HfGe [P63/mmc], started as NiAs type | r2SCAN-L | volume per atom 20.8 Å^3/atom
potassium thallium tantalum selenide (K2TlTaSe4) [No. 121], -1.2% biaxial strain in the (001) plane | GGA-PBEsol | volume per atom 30.1 Å^3/atom
Na2AlGaS4 [I-4] | r2SCAN+D3(BJ) | volume per atom 22.0 Å^3/atom
barium magnesium copper phosphide (BaMgCu2P2) [No. 164], +1% biaxial strain in the (11-20) plane | GGA-PBEsol | volume per atom 18.4 Å^3/atom
intermetallic CoAl4 [No. 139] | GGA-PBEsol | volume per atom 14.3 Å^3/atom
InAl3P3As [No. 25], at 3 GPa | GFN1-xTB (tight binding) | volume per atom 21.7 Å^3/atom
TaRu2 [I4/mmm] | GGA-PBEsol | volume per atom 14.8 Å^3/atom
potassium lanthanum sulfide [No. 166] | GGA-PBEsol | volume per atom 28.2 Å^3/atom; vs experiment: volume 28.79 Å³/atom (300 K, diffraction)
α-quartz SiO2 [P3221], +1% uniaxial strain along [0001] | DFT-LDA | volume per atom 12.2 Å^3/atom; vs experiment: unstrained SiO2 (P3221): volume 12.55 Å³/atom (diffraction)
Be3ZnSeTe3 [No. 6], +1% biaxial strain in the (100) plane | HSE06 hybrid DFT | volume per atom 22.9 Å^3/atom
TaNbAsBi [No. 25] | PET-OMAD-S (machine-learned potential) | volume per atom 19.8 Å^3/atom
gadolinium rubidium sodium sulfide (Gd3RbNa2S6) [No. 12] | HSE06 hybrid DFT | volume per atom 25.4 Å^3/atom
CaZr2TeO8 [No. 65] | SevenNet-l3i5+D3(BJ) (machine-learned potential) | volume per atom 13.1 Å^3/atom
ZrTi2SSe5 [No. 156] | rVV10 | volume per atom 23.2 Å^3/atom
RbKSb2S4 [No. 5] | r2SCANh+SOC | volume per atom 31.5 Å^3/atom
Be2Zn4Se4STe [No. 1] | PET-MAD-S 1.6 (machine-learned potential) | volume per atom 21.2 Å^3/atom